DFT results

Within r2SCAN, neutral Sb on the In site (Sb_In) (site 3 of 3) in Al3In3AsSb5 [Pmm2] (supercell size: 24 atoms, reference: pure elements) is found to have an E_form of 1.90 eV.
Within SevenNet-0 (machine-learned potential), RuIrO4 [Cmmm] is found to have a bulk elastic modulus of 247 GPa.
Within LDA, substitutional As on the Si site (As_Si) (next to 3 Co and 6 Ti) in CoTiSi [P31m] (1-in-9 replacement) (remark: doubtful: it includes the strain energy of another functional's geometry) is found to have a substitutional energy of 0.02 eV.
Within LDA, a (110) film of RuNiSi2 (about 8 Å thick) is found to have a N(E) within ~0.2 eV of EF of 0.574 states/eV per atom.
Ni5Fe3 [P2/m] was studied in LDA, where its mean separation ⟨d⟩ between nickel and its 12 closest neighbors equals 2.439 Å.
Within PBE, substitutional In on the Mg site (In_Mg) in spinel Ga2MgO4 [Fd-3m] (1-in-4 replacement) (remark: doubtful: it includes the strain energy of another functional's geometry) is found to have a substitutional energy of 4.27 eV.
a (010)-oriented monoclinic NaOH surface (film thickness 10.1 Å) was studied in MS2, where its electron affinity χ equals 1.29 eV.
Within PBEsol, Al2InScO6 [Cm] is found to have a ΔHf of -2.85 eV atom⁻¹.
Within PBEsol, a 2D form of GeH is found to have an ionisation energy of 4.88 eV.
Within PBE+D4, RbBi2 [I41/amd] is found to have a N(E) within ~0.4 eV of EF of 0.541 states/eV per atom.
ordered AlAs0.5Sb0.5 [R3m] was studied in PBEsol (remark: without LO-TO splitting), where its top zone-centre optical mode equals 356 cm-1.
a (11-20)-oriented hexagonal MnTe surface (film thickness 8.4 Å) was studied in PBEsol (remark: not the ground state), where its calculated Eg equals 0.00 eV. As measured, bulk MnTe (NiAs type, P63/mmc) has a band gap of 1.3 eV (bulk crystal).
Fe3Ge [Pm-3m] was studied in PBE, where its cell volume per atom equals 12.0 A^3/atom. Experiment gives Fe3Ge (P63/mmc) a volume of 12.21 Å³/atom (diffraction).
A 2D form of ordered Sn0.5Ge0.5SSe [P2/m] (3-layer) was studied in PBE+D3(BJ), where its ionisation energy equals 5.72 eV.
Within PBE, AlB2-type TiB2 is found to have a lattice parameter a of 3.033 Å, a c-axis lattice parameter of 3.225 Å, a ρ_calc of 4.492 g/cm^3, a mean NN distance of 1.961 Å and a mean separation ⟨d⟩ between titanium and its 12 closest neighbors of 2.380 Å. In the lab, TiB2 (P6/mmm) shows a = 3, c = 3.2 Å (hexagonal) and a density of 4.502 g/cm³ (single crystal, 293 K).
Within r2SCAN+D3(BJ)-ATM, a neutral O interstitial (O_i) in Ta3W2 [Fmmm] (calculated in a cell of 35 atoms) is found to have a N(E) within ~0.4 eV of EF of 0.696 states/eV per atom.
Within LAK, Ti4FeMnO8 [F-43m] (remark: doubtful) is found to have a calculated Eg of 0.00 eV.
Within PBEsol, substitutional Pb on the Ti site (Pb_Ti) (site 2 of 2) in ordered Zr0.2Ti0.8N [C2/m] (1-in-12 replacement) is found to have a N(E) within ~0.4 eV of EF of 0.388 states/eV per atom.
NiCoFe [P3m1] was studied in PBE, where its net magnetization equals 1.61 μB/atom. In experiments on Fe0.3333Co0.3333Ni0.3333 (alloy, Fm-3m), the saturation moment per atom is 1.7 μB (5 K, SQUID magnetometry).
The (0001) surface of SiGe [R-3m] (12.8 Å film, hydrogen-capped) was studied in WC (remark: doubtful: it includes the strain energy of another functional's geometry), where its excess energy per unit surface area vs. the bulk and free H2 molecules equals 0.207 J m⁻².
Within r2SCAN, the neutral Al vacancy (V_Al) in AlGaZnO4 [Imma] (calculated in a cell of 28 atoms) is found to have a mean radial displacement of the defect's first coordination shell (positive outward) of 0.221 Å and a maximum host-atom displacement of 0.253 Å.
Substitutional I on the Te site (I_Te) in ordered GaTe0.25Se0.5S0.25 [P3m1] (1-in-4 replacement) was studied in PBE+D3(BJ), where its lattice parameter a equals 3.830 Å, its c-axis lattice parameter equals 15.88 Å, its average of the 3 shortest interatomic distances from the doping site equals 2.775 Å and its relative change in mean atomic volume equals 0.434 %.
GeS [R3m] was studied in LDA, where its frequency of the highest optical mode at Γ in the computed cell equals 186.6 cm-1.
Within r2SCAN+rVV10, the (11-20) surface of MgCdS2 [P3m1] (6.1 Å film) is found to have an ionisation energy of 6.44 eV.
The neutral S vacancy (V_S) in TiSeS [P-3m1] (supercell size: 24 atoms, reference: pure elements) was studied in PBE+D3(BJ), where its E_form equals 3.11 eV.
Within LDA, ordered AlAs0.75Sb0.25 [Pmm2] is found to have a cell volume per atom of 23.8 A^3/atom.
A (10-10)-oriented film of ZrGe (t ≈ 10 Å, outermost Ge atoms replaced with Al) was studied in PBE, where its workfunction equals 4.06 eV.
Within PBEsol, PdSe [P-3m1] is found to have a N(E) within ~0.4 eV of EF of 0.524 states/eV per atom.
Within PBE, a (010)-oriented Sr2PbO4-type SnCd2O4 surface (film thickness 9.9 Å) is found to have an ionisation energy of 5.90 eV.
The neutral Ti vacancy (V_Ti) (site 3 of 3) in Ti2HfN3 [P-3m1] (calculated in a cell of 48 atoms) was studied in PBEsol, where its mean radial displacement of the defect's first coordination shell (positive outward) equals 0.074 Å and its maximum host-atom displacement equals 0.089 Å.
Within r2SCAN, cinnabar CdTe [P3_121] is found to have a ΔHf of -0.47 eV atom⁻¹. As measured, CdTe (F-43m) has a formation enthalpy of -24 kcal/mol (300 K).
Within r2SCAN, TaNbN2 [Imm2] is found to have a N(E) within ~0.2 eV of EF of 0.047 states/eV per atom.